Crystal & Space group & System & Method & Remark & Average volume per atom [Å^3/atom] & measured \\
\hline
Ga2 Mn1 O2 S2 & C2, #5 & - & HSE06 & not the ground state & 17.3 & - \\
SbNTe & P21/c & +1% biaxial strain in the (001) plane & rVV10 & - & 34.9 & - \\
CaMg2Cu2 & I4/mmm & - & optB88-vdW & - & 20.4 & - \\
D022 TaNi$_3$ & I4/mmm, #139 & (100)-plane biaxial strain: +2.4% & r2SCAN & - & 12.2 & unstrained TaNi3 (I4/mmm): volume = 12.26 Å³/atom (diffraction) \\